Computed values

| formula | symmetry | system | method | remark | result | expt. |
|---|---|---|---|---|---|---|
| marcasite-type FeSe2 | Pnnm | - | r²SCAN+D4 | - | magnetic moment per atom 0.0 μB per atom | - |
| vacancy-ordered double perovskite Cs2TeBr6 | Fm-3m, no. 225 | at the r2SCAN+rVV10 geometry | HSE06 with spin-orbit coupling | - | calculated smallest valence-to-conduction band separation at the same k-point 2.69 eV | - |
| Cd4As2I3 | Pa-3 | on the r2SCAN+rVV10 structure | G0W0 and the Wannier-Mott model, for the lowest exciton, which may be dark or indirect | with the binding by the Wannier–Mott model | calculated optical bandgap (E_g^opt) 2.27 eV | - |
| AuBe5-type ZrNi5 | - | - | B3LYP | - | magnetic moment per atom 0.3 μB per atom | - |
| CoSb3 | Im-3, no. 204 | - | r²SCAN-L | - | E_f -0.1 eV atom⁻¹ | formation enthalpy = -67 kJ/mol (skutterudite) |
| CsErZnTe3 | Cmcm, no. 63 | - | SCAN | - | unit-cell edge length a 4.369 Å; lattice parameter b 17.057 Å; c 11.571 Å | a = 4.36, b = 16.706, c = 11.534 Å (153 K, diffraction, on the paper's own axes) |
| cubic Cs2NaFeCl6 | - | - | DFT (r2SCAN) | - | E_f -1.8 eV atom⁻¹ | - |
| BaTm2CuO5 | Pnma | - | DFT (PBEsol) | - | E_f -2.8 eV atom⁻¹ | - |
| Fe2(SeO3)3 | P6_3/m, no. 176 | - | r²SCANh | - | spin moment at the Fe site 3.94 Bohr magnetons | - |
| NaBaP3O9 | P212121 | - | revPBE | - | unit-cell edge length a 6.026 Å; lattice parameter b 11.440 Å; c 12.656 Å | a = 5.785, b = 11.055, c = 12.278 Å (diffraction, on the paper's own axes) |
| L12 FeNi3 | Pm-3m, no. 221 | - | r²SCAN+D4 | - | E_f -0.1 eV atom⁻¹ | - |
| NbF5 | C2/m | - | DFT (PBE) | it relaxed far from the starting structure | cell volume per atom 20 Å^3/atom | volume = 14.72 Å³/atom (diffraction) |